[DFT (PBE)] tetragonal GaTiTaO6 [P4_2nm]: directional harmonic mean hole mass ⟨1/mh*⟩⁻¹ = 1.904 m_e
[MACE-MPA-0+D3(BJ) (machine-learned potential)] monoclinic scandium pyrosilicate [P2_1/m]: formation energy per atom = -3.3 eV atom⁻¹
[DFT (PBEsol)] alpha-quartz silicon(IV) oxide [P3_221]: mean atomic volume = 13 Å^3/atom; vs observed: volume 12.56 Å³/atom (diffraction)
[DFT (PBE)] Na2MgSi2O6 [R-3]: crystallographic density Dx = 2.707 g/cc, mean distance to the closest neighbouring atom = 1.783 angstrom, length of lattice vector a = 5.313 angstrom, length of lattice vector c = 16.75 angstrom, mean distance between the sodium site and the 3 closest atoms = 2.391 angstrom
[PET-OMat-S (machine-learned potential)] BaRh2B2 [I4/mmm]: mean atomic volume = 18 Å^3/atom; vs observed: volume 17.24 Å³/atom (diffraction)
[PET-OMat-S (machine-learned potential)] cubic indium(II) telluride [Fm-3m], at a pressure of 2 GPa (remark: without LO-TO splitting): maximum zone-center phonon frequency (no LO-TO splitting) = 82 cm^-1
[r2SCAN meta-GGA] rhombohedral ScGa2AlO6 [R3], R3-ordered, unlike-pair fraction 54% (remark: doubtful: it includes the strain energy of another functional's geometry): E − E(R3 order, 46% unlike pairs) = -0.718 meV atom⁻¹
[DFT (PBE)] tetragonal ordered K0.5Na0.5MgAs [P4mm], under biaxial strain of +1.5% in the (100) plane: effective mass of electrons = 0.12 m_e
[r2SCAN+rVV10] trigonal HfTaS2Se2 [P3m1]: average DOS within approximately ±0.2 eV of the Fermi level = 0.358 states/eV per atom
[DFT (PBE)] trigonal MgMn5S3Se3 [P3m1]: magnetization M = 2.1 μB/atom
[r2SCAN meta-GGA] tetragonal Sc3V3Tl2C2 [P-4m2]: average DOS within approximately ±0.2 eV of the Fermi level = 0.401 states/eV per atom, electron spin polarization in an energy window around EF = 33.79 %, maximum local spin moment = 1.922 μ_B
[DFT (PBEsol)] WNbCN [P-6m2]: calculated energy band gap = 0.0 eV